{"formula": "hexagonal VB₂", "xc": "LDA", "mean atomic volume [A^3/atom]": 7.6, "expt.": "volume = 7.82 Å³/atom (diffraction)"}
{"formula": "ferroelectric NaNO₂", "xc": "r2SCAN", "mean atomic volume [A^3/atom]": 12.8, "expt.": "volume = 13.83 Å³/atom (diffraction)"}